Computed values

Task: estimate the PBE result for BaAlSiH [P3m1].
Answer: lowest ω_opt(Γ) (< 0 if imaginary) 136.5 cm⁻¹

Q: What does MACE-MPA-0 (machine-learned potential) give for CoMoZrSi2 [I-4m2]?
A: The Voigt–Reuss–Hill shear modulus is 45.08 GPa, the Young's modulus E in the Hill approximation is 124.7 GPa, the elastic stiffness constant C11 is 196.8 GPa, the elastic stiffness constant C12 is 168.5 GPa, the elastic stiffness constant C13 is 151.9 GPa and the elastic stiffness constant C33 is 263.4 GPa.

Task: estimate the rev-vdW-DF2 result for WMoO6 [Pm] (+2% biaxial strain in the (001) plane, other dimensions held) (remark: doubtful).
Answer: electron effective mass 0.98 m0

Q: What does PBEsol give for YN [F-43m]?
A: The Voigt–Reuss–Hill shear modulus is 31.94 GPa, the Young's modulus E in the Hill approximation is 87.99 GPa, the energy relative to the rock-salt phase is 308.7 meV atom⁻¹, the polycrystalline Poisson's ratio ν (Hill average) is 0.377 and the longitudinal wave velocity of the polycrystalline aggregate is 5.817 km s⁻¹.

Task: estimate the r2SCAN result for a free-standing 2D crystal of SnO (+2.4% uniaxial strain along a shortest lattice vector).
Answer: hole effective mass mh* harmonically averaged over directions 4.367 m0

Q: What does PBEsol give for rutile TiO2 [P42/mnm] (at 10 GPa) (remark: doubtful: it includes the strain energy of another functional's geometry)?
A: The ΔH relative to P21/c is 50.43 meV atom⁻¹.

Q: What does PET-OMAD-S (machine-learned potential) give for BeTe [Fm-3m]?
A: The E_f is 0.08 eV/atom.

Q: What does PBEsol give for Ta3Zr2C5 [C2/m] (+2.25% biaxial strain in the (001) plane)?
A: The maximum distance from C to its first-shell neighbors is 2.350 angstrom and the strain perpendicular to the (001) plane is -1.125 %.

Task: estimate the PBEsol result for Ge3Si2C3 [Pm].
Answer: unit-cell parameter a 4.832 angstrom, b-axis lattice constant 3.351 angstrom, lattice parameter c 6.795 angstrom, density ρ 4.680 g/cm3, average nearest-neighbour interatomic distance 1.856 angstrom and β (conventional cell) 90.22 deg

Q: What does PBE give for Mo5Hf2N7 [C2/m]?
A: The density ρ is 10.19 g/cm3, the average nearest-neighbour interatomic distance is 2.141 angstrom, the unit-cell parameter a is 10.53 angstrom, the b-axis lattice constant is 2.994 angstrom, the lattice parameter c is 9.890 angstrom and the β (conventional cell) is 102.5 deg.

Q: What does GLLB-SC give for ScLiAg2Cl6 [Fm-3m] (at 6 GPa)?
A: The electron effective mass is 0.38 m0.

Task: estimate the LDA result for InP.
Answer: volume per atom 25.1 A^3/atom
Experimentally, InP (F-43m) has a volume of 25.03 Å³/atom (diffraction).

Task: estimate the PBEsol result for zincblende HfC (at 12 GPa) (remark: doubtful: the gap is so narrow that the bands may be inverted).
Answer: hole effective mass mh* harmonically averaged over directions 1.610 m0

Task: estimate the r2SCAN result for NiCoGeSi [Pmn21].
Answer: D(E) averaged from about 0.2 eV below to about 0.2 eV above EF 0.324 states/eV per atom

Task: estimate the optB88-vdW result for MoTaS4 [P-6m2] (+1% biaxial strain in the (0001) plane).
Answer: lowest ω_opt(Γ) (< 0 if imaginary) 22.78 cm⁻¹

Task: estimate the PBE result for Al2GaYN4 [P3m1] (remark: doubtful: the cell is unstable against strain in DFT).
Answer: elastic stiffness constant C11 261.4 GPa, elastic stiffness constant C12 86.95 GPa, elastic stiffness constant C13 93.44 GPa, elastic stiffness constant C33 283.6 GPa and elastic stiffness constant C44 -18.22 GPa

Q: What does TPSS give for AlRuLa2O6 [P4/mmm] (at 12 GPa)?
A: The net spin moment is 0.07 μB per atom.

Q: What does PBE+U give for V2PbO4 [Cmmm]?
A: The volume per atom is 15.7 A^3/atom.

Q: What does PBE give for NbFeAs2Cl2 [P-6m2]?
A: The D(E) averaged from about 0.2 eV below to about 0.2 eV above EF is 0.572 states/eV per atom, the spin polarisation of the electronic states near the Fermi level is 22.57 % and the highest spin moment of any atom is 0.296 μ_B.

Q: What does PBE0@PBE give for Na2SO [P31m] (+2% biaxial strain in the (0001) plane, other dimensions held)?
A: The computed electronic band gap is 3.10 eV.

Task: estimate the SevenNet-0 (machine-learned potential) result for Fe2Co3Pt3 [P-4m2].
Answer: lowest ω_opt(Γ) (< 0 if imaginary) 53.05 cm⁻¹

Q: What does Tersoff (force field) give for GaN (-1.5% biaxial strain in the (11-20) plane)?
A: The E_strained − E_unstrained is 6.037 meV atom⁻¹ and the average of the two in-plane principal stresses (tension taken as positive) is -5.727 GPa.

Task: estimate the WC result for Pd3Ru2PtSi3 [Amm2].
Answer: D(E) averaged from about 0.2 eV below to about 0.2 eV above EF 0.548 states/eV per atom

Q: What does r2SCAN give for rocksalt InSb [Fm-3m] (+1.5% biaxial strain in the (001) plane)?
A: The lowest ω_opt(Γ) (< 0 if imaginary) is 82.14 cm⁻¹.

Q: What does SevenNet-0 (machine-learned potential) give for ordered Ge0.75Si0.25 [P3m1] (-3% biaxial strain in the (0001) plane)?
A: The volume per atom is 22.0 A^3/atom.

Task: estimate the LDA result for Co4Mn2GeSb [R-3m] (-2% biaxial strain in the (0001) plane).
Answer: volume per atom 11.5 A^3/atom

Task: estimate the LDA result for La2AgCuSi2 [P-6m2].
Answer: D(E) averaged from about 0.2 eV below to about 0.2 eV above EF 0.644 states/eV per atom

Q: What does B3LYP give for In3Sb2As [P3m1] (remark: doubtful: the run may have ended in a false, metastable or unconverged electronic or spin state)?
A: The computed electronic band gap is 0.53 eV.

Task: estimate the PBEsol result for A15 Cr3Si (+2% biaxial strain in the (110) plane).
Answer: D(E) averaged from about 0.2 eV below to about 0.2 eV above EF 0.711 states/eV per atom, E_strained − E_unstrained 13.97 meV atom⁻¹ and average of the two in-plane principal stresses (tension taken as positive) 9.948 GPa

Q: What does PBE give for CuZnSSe [P3m1] (-2% biaxial strain in the (10-10) plane)?
A: The lattice parameter c is 6.404 angstrom, the density ρ is 4.933 g/cm3, the average nearest-neighbour interatomic distance is 2.316 angstrom, the minimum first-shell distance around S is 2.279 angstrom, the maximum distance from S to its first-shell neighbors is 2.342 angstrom and the strain perpendicular to the (10-10) plane is 2.240 %.

Task: estimate the CHGNet 0.3.0+D3(BJ) (machine-learned potential) result for t-HfO2 (-1% biaxial strain in the (110) plane) (remark: without LO-TO splitting).
Answer: ω_max(Γ) 665 cm⁻¹
In experiments on unstrained HfO2 (monoclinic, P21/c), the highest zone-centre phonon is 774 cm⁻¹ (highest Raman-active mode, Raman spectroscopy).

Q: What does PW91 give for LaTaO4 [P-4m2]?
A: The volume per atom is 12.8 A^3/atom.
Experimentally, LaTaO4 (Cmc21) has a volume of 13.70 Å³/atom (diffraction).